Calculated properties

LaEuMn₂O₆ (space group P4/mmm, #123) by DFT-PBEsol => volume 11 Å³ per atom
TiIrO₃ (space group R3̄m, #166) by DFT (r2SCAN) (remark: doubtful: it relaxed to a cell whose proportions differ from the given one's by over 8%) => volume 12 Å³ per atom
Ag₂Ge₃ (space group P6₃/mmc, #194) by PET-OMAD-S (machine-learned potential) => volume 19 Å³ per atom
CdGeAl₂O₅ (space group P3m1, #156) by r2SCAN+rVV10 => volume 11 Å³ per atom
CoSe2 (space group C2/m), at 9 GPa by r2SCAN+rVV10 => volume 16 Å³ per atom; vs experiment: CoSe2 (Pa-3) at ambient pressure: volume = 16.76 Å³/atom (diffraction)
Zr₄FeGa (space group P4/mcc, #124) by DFT (r2SCAN) => volume 20 Å³ per atom
Cu₅WSi₄ (space group P4/mmm, #123) by r2SCAN+rVV10 => volume 13 Å³ per atom
Sc₈AsP₃S₄ (space group R3̄m, #166) by DFT (r2SCAN) => volume 19 Å³ per atom
Hf2ZrTiO8 (space group C2/m) by SevenNet-l3i5 (machine-learned potential) => volume 12 Å³ per atom
Na₃Sr₃Sb₂Bi (space group P6̄2m, #189) by optB88-vdW => volume 32 Å³ per atom
Cd₇BeS₆Se₂ (space group P3m1, #156), -1% (112̄0) biaxial strain by DFT-PBEsol => volume 24 Å³ per atom
Co₄PtFe (space group Pmm2, #25) by EAM (force field) => volume 12 Å³ per atom